Computed values

HfZrO4 (Cmmm) | MACE-MPA-0+D3(BJ) (machine-learned potential) | enthalpy of formation -3.64 eV atom⁻¹
HgBe4Te5 (I-4m2) | DFT (r2SCAN) | theoretical lowest direct bandgap 1.870 eV
Li6Si (R-3m) | HSEsol | theoretical band gap 0.00 eV
V2HfSe6 (C2/m), fixed HfPt2Se6 cell | DFT (LDA) | magnetic moment 0.25 Bohr magnetons per atom
PdPbBN (P4/nmm) | DFT (r2SCAN) | enthalpy of formation -0.09 eV atom⁻¹
C4H6N2Te3 (P21/c) | mBEEF | hole eff. mass (directional harmonic avg.) 1.755 m_e
NiPtCoFe (Pmmm), +1% equibiaxial strain in (001) | PET-OMat-S (machine-learned potential) | cell volume per atom 12.5 A^3/atom
As2S3 (P-1), +2% biaxial strain in the (001) plane, other dimensions held | PBE0 | theoretical band gap 3.58 eV [observed: unstrained As2S3 (amorphous): optical gap = 2.4 eV (optical absorption and photoconductivity)]
C12H4Br4O2 (P21/c), under 4 GPa | rVV10 | lowest zone-centre optic mode frequency (negative when imaginary) 47.81 cm^-1
Nb2W2C3 (C2/m) | MVS | DOS within ~0.2 eV of EF 0.393 states/eV per atom
ZnIn2Se4 (R3m), +2% biaxial strain in the (0001) plane | HSE06+D3 | cell volume per atom 26.9 A^3/atom [observed: unstrained ZnIn2Se4 (I-4): volume = 26.60 Å³/atom (diffraction)]
antiperovskite SnCa3O (Pm-3m) | SevenNet-0 (machine-learned potential) | cell volume per atom 22.7 A^3/atom [observed: volume = 22.59 Å³/atom (diffraction)]